Simulation summary

PBEsol run on CoAs (Pnma) finished: average volume per atom = 13 A^3/atom; vs lab value: volume 13.52 Å³/atom (diffraction)
r2SCAN run on Sc₅TiN₆ (C2/m) finished: smallest principal plasma frequency = 3.78 eV, maximum plasma frequency over all directions = 4.20 eV, intraband plasma frequency for a-axis polarisation = 4.07 eV, ħω_p,b = 3.78 eV, c-axis plasma frequency = 3.89 eV, RMS Fermi velocity vF,rms = 6.79 10⁵ m/s
r2SCAN+DMFT at 600 K with a fixed double counting run on HfMn₆Ge₆ (P6/mmm), double counting: fixed, kelvin: 600 finished: magnetic-ion character at the poorer band edge in DMFT, set to 0 if gapless or if a wide band determines the gap = 0.00 %
r2SCAN run on TaRu₃ (P6₃/mmc) finished: bulk modulus K = 296 GPa